GGA-PBEsol predicts that a Mo-on-P substitution in Ag3PS4 (silver thiophosphate) (space group Pmn21) (site fraction 1/4) has a calculated largest gap near EF of 0.683 eV and a calculated E_LUMO − E_HOMO of 0.000 eV. Experimentally, undoped Ag3PS4 (Pmn21) has an optical gap of 2.43 eV (at room temperature, by diffuse reflectance).

HSE predicts that a N-on-O substitution (site 2 of 7) in Li2Ti6O13 (lithium hexatitanate) (space group C2/m) (3.85% N substitution) (remark: doubtful) has a calculated largest gap near EF of 2.118 eV. Experiment gives undoped Li2Ti6O13 (C2/m) a band gap of 3.52 eV (powder).

r²SCAN predicts that a Ru-on-Hf substitution in CdI2-type hafnium diselenide (11.1% Ru substitution) (remark: doubtful: the moment doesn't fit the electron count, so bands are partly filled on this k-mesh) has a calculated largest gap near EF of 0.642 eV and a calculated E_LUMO − E_HOMO of 0.000 eV. Experimentally, undoped HfSe2 (P-3m1) has a band gap of 1.1 eV.

HSE gives S substituting for Te in Cu2CdSnTe4 (space group I-42m) (12.5% S) (remark: doubtful) a calculated largest gap near EF of 0.449 eV.

GGA-PBEsol predicts that an O-on-F substitution in F6InNaTi (space group P312) (site fraction 1/18) (remark: doubtful) has a calculated largest gap near EF of 1.027 eV.

N12-SX predicts that a neutral Ca-on-Zn antisite in Ca3Cu2Zn2P4 (space group P-3m1) (44-atom cell) has a calculated largest gap near EF of 0.618 eV and a calculated E_LUMO − E_HOMO of 0.618 eV.

ωB97X gives a Sb-on-Bi substitution in tetradymite-type Bi2SeTe2 (site fraction 1/14) a calculated largest gap near EF of 4.616 eV and a calculated E_LUMO − E_HOMO of 4.616 eV. Measurements on undoped Bi2SeTe2 (R-3m) find a band gap of 0.3 eV.

HSE gives neutral F in an interstitial position in Al3As2GaP2 (space group R3m) (cell size N_atoms = 32) a calculated largest gap near EF of 2.067 eV and a calculated E_LUMO − E_HOMO of 0.000 eV.

HSE predicts that Ga4AsSb3 (space group Cm) has a calculated largest gap near EF of 0.676 eV and a calculated E_LUMO − E_HOMO of 0.676 eV. Measurements on GaAs0.25Sb0.75 (alloy, F-43m) find a band gap of 0.68 eV (polycrystal, 300 K, optical).

HSE06+D3(BJ) gives the neutral Mo self-interstitial in MoS3SeW (space group Cm) (cell size N_atoms = 36) (remark: doubtful) a calculated largest gap near EF of 0.468 eV.

HSE predicts that AuClI2Rb4 (space group P2/m) has a calculated largest gap near EF of 3.897 eV and a calculated E_LUMO − E_HOMO of 3.897 eV.

HSE gives a neutral vacant Si site in Cs2H6Si (space group P-3m1) (cell size N_atoms = 54) a calculated largest gap near EF of 2.851 eV and a calculated E_LUMO − E_HOMO of 2.851 eV.